DFT results

## MnFe6Pd (P4/mmm)
PBEsol results
ρ_calc: 8.848 g/cm³
mean nearest-neighbour (NN) spacing: 2.452 angstrom
a: 4.031 angstrom
lattice parameter c: 5.735 angstrom
average distance from the Pd site to its 8 nearest neighbors: 2.517 angstrom

## vacancy-ordered double perovskite Rb2SnBr6 (Fm-3m)
PBEsol results
calculated direct band gap: 1.130 eV

## ordered In0.75Ga0.25As (R3m), under uniaxial strain of +1.2% in the [0001] direction
PBE results
strain energy per atom: 1.100 meV/atom
uniaxial stress (tension positive): 1.065 GPa

## Mn3Ag2Zn5 (P4/mmm)
PBEsol results
magnetization M: 0.82 μB/atom

## TeF4 (P212121)
HSE06@PBE results
calculated electronic band gap: 5.18 eV

## ScBi2FeO6 (R3)
PBEsol+U results
remark: doubtful
CBM effective mass: 3.00 m_e

## SC16 GaAs (Pa-3), at 2 GPa
PBEsol results
remark: doubtful
lowest optical-branch frequency at the BZ center (negative for an imaginary mode): 60.95 1/cm

## LiHgB2C2 (P-3m1)
PET-OMat-S (machine-learned potential) results
mean atomic volume: 10.6 Å³/atom

## Cd4SSeTe2 (P3m1), +1.5% biaxial strain in the (0001) plane
PBE results
mean atomic volume: 32.2 Å³/atom

## hexagonal diamond silicon, (0001) biaxial strain, ε = +2.4%
r2SCAN results
strain energy per atom: 16.66 meV/atom
mean biaxial stress (tension positive): 5.298 GPa

## MgGe2O5 (P-1)
SevenNet-0 (machine-learned potential) results
formation energy from the elements: -1.95 eV atom⁻¹

## zinc-blende indium(III) phosphide
CHGNet 0.3.0 (machine-learned potential) results
remark: without LO-TO splitting
maximum zone-center phonon frequency (no LO-TO splitting): 192 1/cm
experimental value: highest zone-centre phonon 305 cm⁻¹ (zinc blende, single crystal, 300 K, Raman scattering)